How well do first-principles methods describe D022 TaAl3 (I4/mmm)?

Cohesive energy: measured: 4.79 eV per atom (DO22, derived from heat of formation) | calculated: DFT-PBE 4.92 eV/atom; RPA, on the r2SCAN structure 4.79 eV/atom; DFT-r2SCAN 5.05 eV/atom; r2SCAN+rVV10 5.25 eV/atom
Band gap: measured: 0 eV (metallic, no gap) | calculated: DFT-PBE 0.00 eV; BEEF-vdW 0.00 eV; DFT-r2SCAN 0.00 eV; PBE+rVV10L 0.00 eV; WC 0.00 eV; DFT (LDA) 0.00 eV; DFT-PBEsol 0.00 eV; PW91 0.00 eV; DFT-HSE06 0.00 eV; vdW-DF-cx 0.00 eV; RPBE 0.00 eV; rSCAN 0.00 eV; vdW-DF-C09 0.00 eV; BLYP 0.00 eV
Density: measured: 7.02 g/cm³ (given as specific gravity); 6.9 g/cm³; 6.74 g/cm³ (tetragonal, theoretical density) | calculated: r2SCAN+rVV10 6.98 g/cm³; DFT-r2SCAN 6.95 g/cm³; DFT-PBEsol 6.971 g/cm³; DFT-PBE 6.804 g/cm³; DFT (LDA) 7.135 g/cm³
Lattice thermal conductivity at 300 K: measured: 11.4 W/(m K) (thermal conductivity) | calculated: DFT-r2SCAN 24 W/(m K)
Volume: measured: 15.75 Å³/atom (293 K, diffraction) | calculated: r2SCAN+D3 15.4 Å³/atom; MS2 15.57 Å³/atom; revPBE 16.16 Å³/atom; SevenNet-l3i5 (machine-learned potential) 15.95 Å³/atom; BEEF-vdW 15.9 Å³/atom; r2SCAN+D4 15.52 Å³/atom; rVV10 16 Å³/atom; PBE0 15.66 Å³/atom; DFT-PBE 15.94 Å³/atom; DFT (LDA) 15.24 Å³/atom; DFT-HSE06 15.68 Å³/atom; r2SCAN+rVV10 15.56 Å³/atom; DFT-r2SCAN 15.64 Å³/atom; vdW-DF 16.37 Å³/atom
Formation energy: measured: -95.3 kJ/mol, or -0.247 eV/atom (formation enthalpy, 298 K, Knudsen effusion mass spectrometry); -26.1 kcal/mol, or -0.283 eV/atom (formation enthalpy, 298 K) | calculated: HSE06+D3 -0.421 eV/atom; BLYP -0.314 eV/atom; AM05 -0.319 eV/atom; RPA@r2SCAN -0.355 eV/atom; DFT-PBEsol -0.322 eV/atom; DFT-r2SCAN -0.369 eV/atom; SevenNet-l3i5 (machine-learned potential) -0.353 eV/atom; PBE0 -0.437 eV/atom; DFT-PBE -0.319 eV/atom; OFR2 -0.34 eV/atom; MS-PBEl -0.313 eV/atom; vdW-DF3-opt2 -0.319 eV/atom; optB86b-vdW -0.317 eV/atom; DFT-HSE06 -0.4 eV/atom